Within OFR2, PtCo2W [I-4m2] (no spin) is found to have a DOS within ~0.4 eV of EF of 1.214 states/eV per atom. Al3RuCo4 [P4mm] was studied in PBEsol, where its average volume per atom equals 12 Å³ per atom. Within r²SCAN, BiScMg [P4/nmm] is found to have an average volume per atom of 25 Å³ per atom. Within HSE06, BiAuS [P1] (on the lattice of CuBiS) (remark: doubtful) is found to have a theoretical electronic band gap of 0.3 eV. Within LDA, Li2Lu2Pd2SiGe [R3m] is found to have an average electron effective mass of 0.36 m_e. Bi4As2Te3 [P-3m1] was studied in SevenNet-l3i5+D3(BJ) (machine-learned potential), where its average volume per atom equals 30 Å³ per atom. Within HISS, VTeS [P2/m] (spins alternating (010) planes) (remark: doubtful: it includes the strain energy of another functional's geometry) is found to have an energy difference E − EFM (reference initialized as FM) of 40.45 meV per V atom. TaFePd4 [Cmmm] was studied in PBEsol, where its net spin moment equals 0.0 Bohr magnetons per atom. YAg2NaCl6 [R3] was studied in PBEsol, where its static dielectric constant κ equals 9. Tl3Pu [Pm-3m] (+3% biaxial strain in the (111) plane) was studied in HSE06, where its DOS within ~0.4 eV of EF equals 0.638 states/eV per atom, its highest spin moment of any atom equals 5.544 μ_B, its energy difference ΔE with respect to the unstrained lattice equals -91.62 meV atom⁻¹ and its mean in-plane normal stress in the tension-positive convention equals 1.475 GPa. Within DD-r2SCANH, GaSnSiN3 [Cc] is found to have a theoretical electronic band gap of 2.9 eV. PbGe2Si5 [Pmm2] was studied in SCAN+rVV10, where its formation energy from the elements equals 0.2 eV/atom. HP1-silicon(IV) sulfide (-1.2% uniaxial strain along [001]) was studied in GLLB-SC, where its theoretical electronic band gap equals 5.5 eV. Experimentally, CaN6 (Fddd) has a density of 2.2 g/cm³. CaN6 [P2_1/m] was studied in PBEsol, where its theoretical density equals 2.296 g/cm³, its mean nearest-neighbour (NN) spacing equals 1.363 Å, its lattice parameter a equals 5.196 Å, its unit-cell parameter b equals 3.615 Å, its lattice parameter c equals 9.652 Å and its ∠(a, c) of the conventional cell equals 97.96 degrees. Within rVV10, TaMnSe3 [P2_1/m] (at 4 GPa) is found to have a longest Mn–neighbour distance in the first coordination sphere of 2.994 Å and a volume change of -7.612 %. Sn4C2TeSe [P-6m2] was studied in HSE12, where its theoretical electronic band gap equals 0.0 eV. Ca2TiO4 [P4122] was studied in PET-OMAD-S (machine-learned potential), where its average volume per atom equals 13 Å³ per atom. AlInRh2Fe2Ti2 [P-4m2] was studied in PET-OMat-S (machine-learned potential), where its bulk elastic modulus equals 177 GPa. Experimentally, unstrained KTa0.5Nb0.5O3 (alloy) has a band gap of 3.6 eV. NbTaK2O6 [Cm] (+2% uniaxial strain along [001], other dimensions held) was studied in GW (G0W0 from r2SCAN), where its theoretical electronic band gap equals 3.6 eV. LaNiSn2 [Cmcm] (-0.8% biaxial strain in the (001) plane) was studied in r²SCAN, where its longest Ni–neighbour distance in the first coordination sphere equals 2.586 Å and its (001) out-of-plane strain equals 0.621 %. C8H6N2S6 [P2_1/c] (at 1 GPa) was studied in PET-OMat-S+D3(BJ) (machine-learned potential), where its lowest optical-branch frequency at the BZ center (negative for an imaginary mode) equals 56.84 cm^-1. Within OFR2, CuAg [P4/mmm] is found to have a DOS within ~0.2 eV of EF of 0.287 states/eV per atom and a mean Fermi speed of 9.989 10⁵ m/s. Within HSE06, AuFeZr2 [Pmc2_1] is found to have a DOS within ~0.2 eV of EF of 0.631 states/eV per atom. Within r2SCAN+rVV10, Re2NbSe2Te4 [P3m1] is found to have a formation energy from the elements of -0.2 eV/atom. Experimentally, unstrained RbPrS2 (α-NaFeO2 type, R-3m) has a = 4.222, c = 22.87 Å (X-ray diffraction). Within PBEsol, RbPrS2 [R-3m] (+1.5% biaxial strain in the (0001) plane) is found to have a lattice parameter a of 4.211 Å. CoYSm [Immm] (+1% biaxial strain in the (100) plane) was studied in PBEsol (remark: doubtful), where its longest Y–neighbour distance in the first coordination sphere equals 2.754 Å and its (100) out-of-plane strain equals -0.649 %. As measured, CdSe (cadmoselite, wurtzite type, P63mc) has a density of 5.66 g/cm³ (X-ray density). cadmium(II) selenide [R3m] was studied in r²SCAN, where its lattice parameter a equals 4.342 Å, its lattice parameter c equals 31.88 Å, its theoretical density equals 5.494 g/cm³ and its mean nearest-neighbour (NN) spacing equals 2.658 Å. In the lab, Fe3Pt (Pm-3m) shows a volume of 12.97 Å³/atom (diffraction). L12 Fe3Pt [Pm-3m] was studied in MACE-MPA-0 (machine-learned potential), where its average volume per atom equals 13 Å³ per atom. PdRuTi6 [Pm-3] was studied in MS-PBEl, where its average volume per atom equals 16 Å³ per atom. Experimentally, unstrained WO3 (P21/c) has a volume of 13.22 Å³/atom (diffraction). monoclinic tungstia [P2_1/c] (+0.5% biaxial strain in the (010) plane) was studied in PBEsol, where its average volume per atom equals 14 Å³ per atom. LaCuO3 [R-3c] was studied in revTPSS, where its DOS within ~0.2 eV of EF equals 0.262 states/eV per atom. Ti2FeF9 [P-3m1] was studied in r²SCAN, where its net spin moment equals 0.4 Bohr magnetons per atom.